Simulation summary

[HSE06] AuKO2Rb4Te [No. 123]: calculated electronic band gap = 2.35 eV
[PBEsol] Al2NbTa2 [No. 127]: calculated electronic band gap = 0.00 eV
[HSE06] Cu2GeO3 [No. 9], (010)-oriented surface, d_slab = 10.6 Å: calculated electronic band gap = 1.77 eV
[HISS] ClKMoO5P [No. 129]: calculated electronic band gap = 3.62 eV
[r2SCAN+D3(BJ)] F7In3Se [No. 156], 2D slab, 1-layer: calculated electronic band gap = 3.59 eV
[HSE06] MoSnTi [No. 139]: calculated electronic band gap = 0.00 eV
[HSE06] KClF2 [R-3m], (11-20) surface, 6.5 Å film: calculated electronic band gap = 5.18 eV
[HSE06] molybdenum(IV) telluride [No. 187], 2D slab, 1-layer: calculated electronic band gap = 1.49 eV; vs measured: MoTe2 (P63/mmc): optical gap = 1.1 eV (monolayer, direct)
[PBEsol] AuTa8 [No. 139], (110)-oriented surface, d_slab = 6.8 Å: calculated electronic band gap = 0.00 eV
[HSE06] Ca4InPd [No. 15]: calculated electronic band gap = 0.00 eV
[PBEsol] FeSn4 [No. 124]: calculated electronic band gap = 0.00 eV
[HSE06+D3] AgGaP2S2Se4 [No. 5]: calculated electronic band gap = 1.71 eV
[HSE12s] AlCu6Zn5 [No. 65], (010)-oriented surface, d_slab = 12.6 Å: calculated electronic band gap = 0.00 eV
[r2SCAN0] C3Ga4 [No. 12]: calculated electronic band gap = 1.91 eV
[HSE06] GaIn4P5 [No. 119], (100)-oriented surface, d_slab = 4.1 Å: calculated electronic band gap = 2.22 eV; vs measured: bulk Ga0.2In0.8P (alloy, F-43m): band gap = 1.54 eV (single crystal, 300 K, direct, absorption)
[HSEsol] Ga5P2Sb3 [No. 44]: calculated electronic band gap = 0.75 eV; vs measured: GaP0.40Sb0.60 (alloy, zinc blende, F-43m): band gap = 1.04 eV (film, 300 K, spectroscopic ellipsometry)